DFT results

Hg2Hf3C2 (space group R-3m) was studied in r²SCAN, where its formation energy equals -0.75 eV/atom.
Within derived from HSE06, and from the study of self-trapping (r²SCAN, with the carrier's self-interaction removed), with any spin-orbit correction, α-Ga2O3 (space group R-3c) is found to have a calculated band gap, with any spin-orbit shift, less the depth of the self-trapped hole's level of 2.82 eV.
K2S (space group Pnma) was studied in r²SCAN+rVV10, where its volume equals 29.8 Å³/atom. When K2S (Fm-3m) is measured, the volume is 33.65 Å³/atom (diffraction).
BeAl2O4 (space group Pnma) was studied in r²SCAN, where its bulk modulus equals 237 GPa. In the lab, it shows a bulk modulus of 242 GPa (olivine, single crystal, 300 K, isothermal, K' fixed at 4, natural sample, high-pressure X-ray diffraction).
Within r²SCAN, Cr3FeN2 (space group P4/nmm) is found to have a calculated band gap of 0.00 eV.
Within optB88-vdW, PdTeO3 (space group P21/m) is found to have a formation energy of -0.88 eV/atom.
Within r²SCAN, La4Ni13Br (space group R-3m) is found to have a formation energy of -0.36 eV/atom.
Sr2La2Se5 (space group P-3m1) was studied in r²SCAN+rVV10, where its volume equals 31.8 Å³/atom.
Within GGA-PBEsol, Rh4Sr3 (space group Immm) is found to have a density of 6.45 g/cm³, an energy above competing phases of 146 meV/atom and a states at Fermi level of 0.96 per eV per atom.
GaInLi2Te2Se2 (space group C2) was studied in r²SCAN+rVV10, where its formation energy equals -0.87 eV/atom.
KCuIr2S4 (space group R3m) was studied in HSE, where its volume equals 18.3 Å³/atom.
Within r²SCAN+rVV10, La3NTe3 (space group C2/m) is found to have a volume of 31.5 Å³/atom.
SnBe2GeP4 (space group P2221) was studied in r²SCAN+rVV10, where its magnetic moment equals 0.00 μB/atom.
Within HSE, Si14B4C17 (space group R3m) is found to have a volume of 10.0 Å³/atom.
Within r²SCAN, the (20-21) surface of KPt5 (space group P6/mmm) is found to have a work function of 4.33 eV.
Within r²SCAN, GaMg2Lu3Ge2O12 (space group I41/acd) is found to have a formation energy of -2.92 eV/atom.
Within r²SCAN, the (0001) Ti2HfAgS6 surface (space group P-31m) is found to have a work function of 4.10 eV.
Within r²SCAN+rVV10, InKS2 (space group P212121) is found to have a density of 3.27 g/cm³, an energy above competing phases of 21 meV/atom and a cohesive energy of 3.57 eV/atom.
CdSe (space group Pa-3) was studied in r²SCAN+rVV10, where its shear modulus equals 18 GPa and its Young's modulus equals 49 GPa. Experimentally, CdSe (P63mc) has a shear modulus of 15.3 GPa and a Young's modulus of 42 GPa.
pyrochlore Pt2Y2O7 was studied in HSE, where its calculated band gap equals 3.15 eV.
Within r²SCAN+rVV10, WHfSe4Cl2 (space group C2) is found to have a density of 6.56 g/cm³, an energy above competing phases of 27 meV/atom and a cohesive energy of 4.73 eV/atom.
Within the study of a defect (r²SCAN, against HSE06's band edges, with one trapped carrier's self-interaction removed), P on S's site in CsZnScSeS2 (space group Cmc21) is found to have a defect's formation energy in mid-gap, under the growth that favours it of 0.59 eV.
SrSc4O6 (space group Cmcm) was studied in r²SCAN, where its surface energy of the lowest termination of the easiest face equals 0.76 J/m² and its work function of the lowest termination of the easiest face equals 2.75 eV.
Within r²SCAN, W5B6 (space group P63/mmc) is found to have a bulk modulus of 307 GPa.